Sr<sub>3</sub>Rh<sub>4</sub>Zn<sub>2</sub>, slab cut parallel to the (001) plane, ca. 8 Å thick, in the ordered crystal's own setting, outermost Rh sites occupied by Pt
functional: HSE
work function Φ: 2.86 eV

PbMn2I6 in C2/m, sheet, 1 layer
functional: HSE06+D3
largest local magnetic moment (spin contribution): 4.556 Bohr magnetons

BaAg<sub>2</sub>InSe<sub>4</sub> in No. 121, (100) surface, d<sub>slab</sub> = 3.6 Å
functional: HSE
calculated E<sub>g</sub>: 0.00 eV

Co<sub>3</sub>Pd in No. 139, (100) surface, d<sub>slab</sub> = 3.6 Å
functional: HSE
calculated E<sub>g</sub>: 0.00 eV

NaAgF<sub>2</sub> in No. 12
functional: GGA-PBEsol
remark: doubtful
reciprocal of the direction-averaged inverse hole effective mass: 1.362 m₀

RhCo2Ni2Al5 in P4/mmm, (110) surface, 6.1 Å film
functional: GGA-PBEsol
net spin moment: 0.04 μ_B/atom

Cr<sub>3</sub>W<sub>3</sub>Pt<sub>2</sub> in No. 155
functional: HSE
near-Fermi-level density of states (DOS, window half-width ≈ 0.4 eV): 0.497 states/eV per atom
spin polarisation of the electronic states near the Fermi level: 17.09 %
largest local magnetic moment (spin contribution): 2.526 Bohr magnetons

RaSb2O6 in C2/m
functional: GGA-PBEsol
remark: doubtful: the cell isn't fully relaxed
V/N: 16.4 A^3/atom

AgTaO3 in P4/mbm, (101) surface, 9.6 Å film
functional: PET-OMAD-S (machine-learned potential)
surface energy σ: 0.81 J m⁻²

Ti<sub>3</sub>VC<sub>2</sub>N<sub>2</sub> in No. 12
functional: PET-OMat-S (machine-learned potential)
ΔH<sub>f</sub>: -1.19 eV per atom

MnVP<sub>2</sub>O<sub>8</sub>F<sub>2</sub> in No. 2, neutral fluorine monovacancy, 28-atom supercell, referenced to the pure elements
functional: GGA-PBEsol
defect formation energy: 3.23 eV

Mg<sub>2</sub>Zn<sub>3</sub>Al<sub>2</sub>, slab cut parallel to the (010) plane, ~10 Å thick, indexed on the ordered crystal's axes
functional: HISS
calculated E<sub>g</sub>: 0.00 eV

Ta5Cr in Cmmm, (010) surface, 13.6 Å film
functional: r²SCAN
work function Φ: 4.82 eV

tellurium dioxide (TeO<sub>2</sub>) in No. 19, nickel at the tellurium position, x_Ni = 25%
functional: HSE
calculated largest eigenvalue gap in the neighborhood of the Fermi level: 2.167 eV
calculated highest occupied to lowest unoccupied eigenvalue gap: 2.167 eV
cell spin magnetic moment: 2 Bohr magnetons
largest local magnetic moment (spin contribution): 1.727 Bohr magnetons
experimental value: TeO2 (P41212): optical gap = 3.69 eV (from a Tauc plot for an indirect gap, at room temperature, by diffuse reflectance, on a powder)

In<sub>6</sub>Ga<sub>2</sub>TeSe<sub>7</sub> in No. 8, free-standing 2D crystal, 1L nanosheet
functional: HSE12
remark: doubtful
E<sub>vac</sub> − E<sub>CBM</sub>: 3.82 eV

TiPt<sub>4</sub>Se<sub>8</sub>Te<sub>2</sub> in No. 156, neutral copper interstitial defect, supercell of 45 atoms
functional: r2SCAN+D3(BJ)
near-Fermi-level density of states (DOS, window half-width ≈ 0.4 eV): 0.326 states/eV per atom
spin polarisation of the electronic states near the Fermi level: 20.85 %
cell spin magnetic moment: 1.095 Bohr magnetons
largest local magnetic moment (spin contribution): 0.380 Bohr magnetons